First-principles data

crystal; symmetry; system; method; result; measured
PtNiSi2; Pmc21; (010) surface, 5.8 Å film; PET-OMat-S (machine-learned potential); surface energy 1.84 J/m²; -
rock-salt BaTe; -; -; PBE; static dielectric constant 13.2; -
Ti4Pt4Si3Ge; P-43m; -; MACE-MPA-0 (machine-learned potential); "shear modulus (Hill average) 60.82 GPa; Young's modulus (Hill average) 163.4 GPa; highest zone-centre vibration of the computed cell 340.1 cm⁻¹; energy of mixing from TiPtGe and TiPtSi in the F-43m structure -1.297 meV/atom; Poisson's ratio (Hill average) 0.343; longitudinal speed of sound in a polycrystal 5.319 km/s"; -
Hf3ZrTe3S2Se3; Cm; -; r²SCAN+D3(BJ); "mean distance from S to its 3 nearest neighbours 2.546 Å; mean distance from Te to its 3 nearest neighbours 2.881 Å"; -
Ca₃SnSe₄; Pmmm, orthorhombic; Ca_Sn×, 32-atom host supercell; HSE06@PBE; "calculated widest gap near the Fermi level 1.847 eV; calculated gap between filled and empty levels 1.847 eV"; -
cubic ZrN; -; (001) slab, d_slab = 11.5 Å; PBE; "mean distance to the nearest neighbour 2.250 Å; distance between the film's outermost nuclei 9.304 Å; shortest distance between two atoms 2.179 Å"; -
Cd₃Hg₃STe₅; Cm, monoclinic; Te_Hg× (site 1 of 3), 36-atom host supercell; HSE06; "calculated widest gap near the Fermi level 0.892 eV; calculated gap between filled and empty levels 0.892 eV"; -
3R-WS₂; R3m, rhombohedral; 2D sheet, 1 ML; PBEsol; ionization energy 5.62 eV; WS2 (R3m): ionisation energy = 5.74 eV (film, 1 layer)